{"formula": "CuPt-ordered GaAlAs2", "sg": "R3m", "xc": "AM05", "remark": "doubtful: it includes the strain energy of another functional's geometry", "heat of formation [eV per atom]": -0.4}
{"formula": "(001) ordered Hf0.5Ti0.5O2 surface", "sg": "No. 13", "case": "slab thickness = 10.1 Å", "xc": "GGA-PBEsol", "IP [eV]": 6.1}
{"formula": "WMoSe2Te2", "sg": "P3m1", "case": "neutral Te-on-W antisite, 24-atom cell, from the pure elements", "xc": "GGA-PBE", "remark": "doubtful: it includes the strain energy of another functional's geometry", "defect formation enthalpy ΔH_f [eV]": 4.0}
{"formula": "ordered Sb2Se1.5Te1.5", "sg": "No. 2", "case": "point defect Ge_Sb (next to 2 Se and 4 Te), 1 of 12 replaced", "xc": "PBE+D3(BJ)", "lattice parameter a [Å]": 4.129, "b [Å]": 7.072, "lattice parameter c [Å]": 10.11, "average of the 6 shortest interatomic distances from the doping site [Å]": 2.919, "relative change in mean atomic volume [%]": -2.095}
{"formula": "Sc2Ta2GaAs", "sg": "No. 22", "xc": "PET-OMAD-S (machine-learned potential)", "mean atomic volume [Å3/atom]": 18}
{"formula": "Li2Sn5", "sg": "P4/mbm", "case": "Bi substituting for Sn (site 2 of 2), 10% Bi", "xc": "r²SCAN", "lattice parameter a [Å]": 10.33, "lattice parameter c [Å]": 3.138, "average of the 10 shortest interatomic distances from the doping site [Å]": 3.149, "relative change in mean atomic volume [%]": 2.054}
{"formula": "BiSbSeTe2", "sg": "No. 10", "xc": "r²SCAN+D3(BJ)", "hole effective mass (harmonic mean over directions) [m0]": 0.135}
{"formula": "(010) Cd3ZnSSe3 surface", "sg": "No. 8", "case": "slab thickness = 8.3 Å", "xc": "GGA-PBEsol", "IP [eV]": 5.9}
{"formula": "(10-10) wurtzite zinc telluride surface", "case": "slab thickness = 3.7 Å", "xc": "HSE06@PBE", "calculated band gap [eV]": 3.1, "lab value": "ZnTe (P63mc): band gap = 2.3 eV (nanostructure, micro-photoluminescence of single nanowires at room temperature)"}
{"formula": "NbWAl10", "sg": "No. 149", "xc": "GGA-PBE", "lattice parameter a [Å]": 4.951, "lattice parameter c [Å]": 8.982}
{"formula": "(11-20) δ-tungsten mononitride surface", "case": "slab thickness = 8.6 Å", "xc": "GGA-PBE", "work function Φ [eV]": 4.5, "lab value": "WN (phase not stated): work function = 5 eV"}
{"formula": "Sn2Si3C2Ge3", "sg": "P1", "case": "In substituting for Sn (site 1 of 2), 1 in 6", "xc": "GGA-PBE", "density of states within about 0.4 eV of the Fermi energy [states/eV per atom]": 0.116}
{"formula": "Ca8Bi4SO", "sg": "No. 65", "xc": "PBEsol+D3(BJ)", "mean atomic volume [Å3/atom]": 27}
{"formula": "NaLi3B4O8", "sg": "P1", "xc": "SevenNet-l3i5 (machine-learned potential)", "heat of formation [eV per atom]": -2.3}
{"formula": "B4 magnesium oxide", "case": "neutral point defect V_O, 36-atom host supercell", "xc": "GGA-PBEsol", "mean outward NN displacement Δr around the defect [Å]": 0.003, "max. displacement of host atoms [Å]": 0.040}
{"formula": "In2GaSbAs2", "sg": "No. 156", "case": "point defect Hg_Ga (next to 3 As and 1 Sb), 1 of 6 replaced", "xc": "r²SCAN", "substitution energy [eV]": 0.8}